DFT results

Task: estimate the the study of a defect in DD-RSH-CAM (with r2SCAN's lattice and size correction) result for a Si_P center in yavapaiite-type BaSn(PO₄)₂.
Answer: defect's donor level by DD-RSH-CAM, below the conduction-band bottom 7.40 eV, defect's acceptor level by DD-RSH-CAM, above the valence-band top 3.25 eV and defect's deepest level by DD-RSH-CAM, from the nearer band edge 3.25 eV

Q: What does the study of a defect (r2SCAN+rVV10, against HSE06's band edges) give for a Bi_Se center in orthorhombic ordered Hg₀.₂₅Zn₀.₇₅Se in Pmn2₁?
A: The defect's formation energy in mid-gap, under the growth that favours it is 2.70 eV and the defect's formation energy in mid-gap on its cheapest site, under the growth that favours it is 2.70 eV.

Task: estimate the DD-RSH-CAM result for LiNbO3-type magnesium metatitanate.
Answer: calculated excess of the least direct gap over the band gap by DD-RSH-CAM 0.21 eV

Q: What does r2SCAN give for triclinic NaBa₅Ir₄O₁₈ in P1?
A: The density is 7.21 g/cm³, the energy above competing phases is 28 meV/atom and the cohesive energy is 4.99 eV/atom.

Q: What does r2SCAN give for orthorhombic Ti₃Cu₄Al₂(1 1 1) in Cmcm?
A: The surface energy is 2.1 J/m2.

Task: estimate the RPBE result for trigonal Fe₃Co₄Ge₂ in P-3m1 (remark: on (01−13)).
Answer: double layer's capacitance in RPBE 18.8 μF/cm² and potential of zero charge in RPBE -0.18 V

Q: What does r2SCAN give for K2MgSnO4 in I-4?
A: The net magnetic moment is 0.0 μB/atom.

Task: estimate the the study of adsorption in BEEF-vdW (on RPBE's structures) result for the (100) surface of PdSbTe in P213.
Answer: spread of the adsorption energy of H over BEEF-vdW's ensemble 0.12 eV, spread of the adsorption energy of S over BEEF-vdW's ensemble 0.12 eV and spread of the adsorption energy of H less that of S over BEEF-vdW's ensemble 0.11 eV

Q: What does r2SCAN+rVV10 give for hexagonal Ti₅AgSn₃ in P6₃/mcm (remark: the magnetic order is undecided)?
A: The largest atomic moment is 0.59 μB, the magnetisation is 0.15 T, the size of the spin polarisation at Fermi level is 3 % and the lead of parallel spins over the best other order is 2 meV per magnetic atom.

Q: What does r2SCAN give for orthorhombic Er₂Rh₃Ga₅ in Ibam (remark: 4f moments left out)?
A: The net magnetic moment is 0.0 μB/atom.

Task: estimate the r2SCAN result for CdPuO4 in C2/m.
Answer: bulk modulus 153 GPa

Q: What does r2SCAN give for orthorhombic ErFeRu in Imma?
A: The formation energy is -0.3 eV/atom.

Q: What does HSE06+D3 give for stannite CuZn₂GaSe₄?
A: The net magnetic moment is 0.0 μB/atom.

Q: What does r2SCAN give for the (101) surface of KPtIn3 in Pnma (remark: on (101), nearest to Pt)?
A: The barrier to splitting adsorbed H2 in r2SCAN is 0.55 eV, the barrier to splitting gaseous H2 in r2SCAN is 0.476 eV and the transition-state energy for splitting H2 in r2SCAN is 0.48 eV.

Task: estimate the r2SCAN result for orthorhombic ZrMnSi₂(1 0 1) in Immm.
Answer: work function 3.4 eV

Task: estimate the band alignment in G0W0 (on r2SCAN's bands) result for the (0001) surface of PbHgO2 in R-3m (remark: a learned potential puts a cut that couldn't be used 0.32 J/m² lower; the crystal distorts in a learned potential).
Answer: ionisation energy by G0W0 4.95 eV, electron affinity by G0W0 2.73 eV, barrier for holes from silicon by G0W0 at the most stable face -0.98 eV, limiting barrier from silicon by G0W0 -0.98 eV and barrier for electrons from silicon by G0W0 at the most stable face 1.89 eV

Task: estimate the HSE06 result for trigonal LaZn₂PN₄ in P3₁21.
Answer: volume 12 Å³/atom

Q: What does r2SCAN give for tetragonal Pd₃PtS₄ in P4₂/m?
A: The calculated least direct gap is 0.18 eV.

Q: What does r2SCAN+U with independent particles and HSE06's gap, at long wavelengths give for monoclinic ordered Ca₄Hg₀.₅Zn₀.₅Fe₃Si₈O₂₄ in C2 (gap: HSE06, wavelength: 589, thickness: 500)?
A: The long-wave refractive index by independent particles is 1.75 and the long-wave birefringence by independent particles is 0.029.

Task: estimate the PBEsol result for orthorhombic Sc₂Ir₃Si₄ in Cmce.
Answer: volume 15 Å³/atom

Task: estimate the r2SCAN result for monoclinic SrB₂S₄(0 1 0) in P2₁/c.
Answer: surface energy 0.2 J/m2

Task: estimate the r2SCAN+rVV10 result for Sc3InS6 in C2/c.
Answer: formation energy -1.8 eV/atom

Q: What does r2SCAN give for rhombohedral Pr₃BiO₆(0001) in R-3?
A: The surface energy is 0.8 J/m2.

Q: What does HSE06 give for Cs2BaCl4 in I-42d?
A: The calculated least direct gap is 6.46 eV.

Q: What does r2SCAN give for orthorhombic Ti₃Ta₂MoB₄(1 0 2) in Amm2?
A: The surface energy is 3.1 J/m2.

Task: estimate the r2SCAN result for trigonal In₂BiTe in P-3m1.
Answer: shear modulus 11 GPa and Young's modulus 29 GPa

Task: estimate the r2SCAN result for CaBe2N2 in I4/mcm.
Answer: volume 10 Å³/atom
In the lab, it shows a volume of 10.64 Å³/atom (diffraction).

Q: What does r2SCAN give for orthorhombic Ag₂CdGeS₄ in Pna2₁?
A: The binding energy of a hydrogen-like donor is 29.5 meV, the orbital radius of a hydrogen-like donor is 26.5 Å and the static permittivity that screens a point charge is 9.2.

Task: estimate the r2SCAN result for a neutral V_Zn center in rhombohedral Sr₂RhZn in R3m (μ_Zn at the Zn-rich limit).
Answer: formation energy 1.4 eV

Task: estimate the HSE06 result for trigonal LaRhTeO₆ in P-31c.
Answer: net magnetic moment 0.0 μB/atom

Task: estimate the the study of doping limits (r2SCAN+rVV10, against HSE06's band edges) result for monoclinic ZnIn₂SeS₃ in P2/m.
Answer: n-type doping limit below the conduction-band bottom 0.00 eV, p-type doping limit above the valence-band top 1.10 eV and higher doping limit 1.10 eV

Task: estimate the r2SCAN+U result for monoclinic Y₇Cu₁₆IrO₃₂ in C2.
Answer: volume 11 Å³/atom